CsKZn2As2 (P-3m1), (11-20) facet, 8.4 Å slab by HSE12 => calculated direct gap E_g,dir 1.948 eV
actinium oxybromide (AcOBr) (P4/nmm), (100) facet, 10.7 Å slab by TASK (remark: doubtful: the result may have an error that comes from the set-up or the analysis) => calculated direct gap E_g,dir 5.380 eV
ZrS2I2 (P-1), nanosheet, 1 monolayer by HSE06+D3 => calculated direct gap E_g,dir 2.424 eV
Mg2Zn3SSe4 (Imm2), (010) facet, 8.1 Å slab by HISS => calculated direct gap E_g,dir 3.571 eV
WMoS3Se (Pmn2_1), nanosheet, 1 monolayer by rVV10 => calculated direct gap E_g,dir 1.634 eV
ordered Ba0.8Ca0.2F2 (I4/m), (100) facet, 9.5 Å slab by HSE06 => calculated direct gap E_g,dir 5.611 eV
CsCaSbBr6 (P312) by HSE06 => calculated direct gap E_g,dir 3.885 eV
Cu2HgGeSTe3 (Cm), (010) facet, 8.5 Å slab by SCAN+rVV10 => calculated direct gap E_g,dir 1.108 eV
Lu2Zr2O7 (C2/m), (110) facet, 16.3 Å slab by HISS => calculated direct gap E_g,dir 5.752 eV
CaSb2F12 (P-1) by HSE06+D3 => calculated direct gap E_g,dir 7.399 eV
TiSnPt2Se8 (Cm), nanosheet, 2-layer slab by r2SCAN+D3(BJ) => calculated direct gap E_g,dir 0.717 eV
MgHg2Zn2Te5 (R3m), (11-20) surface, 8.9 Å film by HSE06 => calculated direct gap E_g,dir 2.018 eV
In4GaAs5 (I-4), (100) surface, 9.5 Å film by HSE06 => calculated direct gap E_g,dir 1.356 eV [lab value: In0.8Ga0.2As (alloy, zinc blende, F-43m): band gap = 0.51 eV (film, 300 K, photoluminescence)]
ordered Hf0.8Zr0.2Se2 (C2/m) by PBE0@PBE => calculated direct gap E_g,dir 2.294 eV
potassium difluoroiodate (KIO2F2) (Pca2_1), (100) facet, 12.4 Å slab by r2SCAN => calculated direct gap E_g,dir 4.636 eV
Ca2SnO4 (Pbam), (100) surface, 14.3 Å film by SG4 => calculated direct gap E_g,dir 1.933 eV [lab value: bulk Ca2SnO4 (Pbam): band gap = 5.05 eV]
CdHgSSe (P3m1), (11-20) surface, 8.5 Å film by PBEsol => calculated direct gap E_g,dir 1.219 eV
Rb2CaCl2I2 (I4/mmm), (100) facet, 8.0 Å slab by PBEsol => calculated direct gap E_g,dir 3.584 eV
Zn4SSe2Te (R3m), (11-20) surface, 4.0 Å film by r2SCAN+D3(BJ) => calculated direct gap E_g,dir 3.005 eV
YTaN2O (Pmc21), (110) surface, 9.0 Å film by r2SCAN+rVV10 => calculated direct gap E_g,dir 2.104 eV [lab value: bulk YTaN2O (alloy, Pnma): band gap = 2.1 eV (diffuse reflectance)]
PbSnPo2 (R-3m), (11-20) facet, 9.2 Å slab by HSE06 => calculated direct gap E_g,dir 0.827 eV
Ba2Bi2O2Te3 (C2/m), (010) facet, 4.3 Å slab by r2SCAN+D3(BJ) => calculated direct gap E_g,dir 2.124 eV
AgBiSTe (P4/nmm), (100) facet, 9.4 Å slab by HSE06 => calculated direct gap E_g,dir 1.150 eV
Sr2YSbO6 (R-3), (11-20) facet, 11.7 Å slab by HISS => calculated direct gap E_g,dir 4.810 eV
CaSb (R3m), (11-20) facet, 4.8 Å slab by HISS => calculated direct gap E_g,dir 1.114 eV
Ba2HgAsSb (P2_1/m), (100) facet, 15.3 Å slab by HSE12s => calculated direct gap E_g,dir 0.821 eV
aluminum oxide (Al2O3) (P2_1/c), (010) facet, 6.0 Å slab by HSE06 => calculated direct gap E_g,dir 5.540 eV [lab value: bulk Al2O3 (α, R-3c): band gap = 8.7 eV (single crystal)]
YGaF6 (Fm-3m), (001) surface, 4.1 Å film by HSE06 => calculated direct gap E_g,dir 6.394 eV
AlBiS2 (R-3m), (11-20) facet, 10.5 Å slab by HISS => calculated direct gap E_g,dir 1.258 eV
WTiO4 (P2_1), (001) facet, 15.2 Å slab by r2SCAN-L => calculated direct gap E_g,dir 0.261 eV
Ba2TiS3Se (Immm), (010) surface, 9.8 Å film by HISS => calculated direct gap E_g,dir 1.785 eV
CdSnAsSb (Cc), (010) surface, 13.4 Å film by HSEsol => calculated direct gap E_g,dir 0.951 eV